DFT results

With PET-OMat-S (machine-learned potential), we obtain for Pt6PbSb (space group P4/mmm) a volume of 17.3 Å³ per atom. With PET-OMat-S (machine-learned potential), we obtain for gallium(II) sulfide (GaS) (space group I4/mcm) (2 GPa) a volume of 20.5 Å³ per atom. Measurements on GaS (P63/mmc) at ambient pressure find a volume of 21.57 Å³/atom (diffraction).